## Nb2CP in P63/mmc, (11-20) surface, 8.2 Å film
DFT-PBEsol results
surface energy: 2.79 J/m²

## Ca₁₆SCl₃₁ in R3m
PBE+D3(BJ) results
calculated widest gap near the Fermi level: 4.739 eV
calculated gap between filled and empty levels: 0.000 eV

## NiAs-type NiBi in P63/mmc, (11-20) surface, 10.3 Å film
DFT (LDA) results
density of states within about 0.4 eV of the Fermi level: 0.640 states/eV per atom

## Hf3ZrSe5Te3 in Pm, neutral Te vacancy (site 2 of 3), 24-atom cell, from the pure elements
DFT-PBE results
remark: doubtful: it includes the strain energy of another functional's geometry
defect formation energy: 2.81 eV

## C11b WSi₂ (001), 3.9 Å film
DFT-PBEsol results
mean distance to the nearest neighbour: 2.521 Å
distance between the film's outermost nuclei: 2.489 Å
shortest distance between two atoms: 2.488 Å

## In2GaAlAs4 in Pmm2, neutral As-on-In antisite, 32-atom cell
HSE06@PBE results
calculated widest gap near the Fermi level: 0.409 eV
calculated gap between filled and empty levels: 0.409 eV

## Bi2O2Se in I4/mmm, (101) surface, 7.4 Å film
DFT (LDA) results
ionization potential: 4.88 eV
experiment: Bi2O2Se (I4/mmm): ionisation energy 5.1 eV (n-type, valence band level)

## HfNbS₄ in P3̄m1, Hf-site Ta, 1 in 4
r2SCAN+rVV10 results
remark: doubtful
density of states within about 0.4 eV of the Fermi level: 0.413 states/eV per atom

## La₃Sc (100) in Imm2, 7.2 Å film
AM05 results
remark: doubtful: it includes the strain energy of another functional's geometry
surface energy: 1.03 J/m²

## CdPdO₂ (110) in Pmna, 3.5 Å film
DFT (LDA) results
remark: doubtful: it includes the strain energy of another functional's geometry
surface energy: 1.11 J/m²

## Hg₂PBr (112̄0) in R3m, 6.5 Å film
DFT (LDA) results
surface energy: 0.30 J/m²

## CdBiS₂Cl (001) in Pnma, 12.5 Å film
DFT-PBEsol results
surface energy: 0.46 J/m²

## CuPt-ordered InAs₀.₅Sb₀.₅ (112̄0), 8.8 Å film
DFT (LDA) results
calculated smallest direct gap: 0.716 eV
experiment: InAs0.5Sb0.5 (alloy, zinc blende, F-43m): band gap 0.11 eV (film, 5 K, magneto-infrared transmission)

## zinc-blende GaP in F-43m, (110) surface, 5.8 Å film
HSE06@PBE results
calculated band gap: 1.00 eV
experiment: bulk GaP (F-43m): band gap 2.2 eV (surface-barrier photoresponse)

## ordered Ga₀.₇₅Al₀.₂₅As in P3m1, neutral Al monovacancy, 32-atom cell
DFT-PBE results
mean outward shift of the defect site's first shell of neighbours: -0.134 Å
largest shift of a host atom: 0.234 Å

## SrFI in P4/nmm, 2D sheet, 2 layers
PBE+D3(BJ) results
remark: doubtful
hole mass (harmonic mean over directions): 0.689 m_e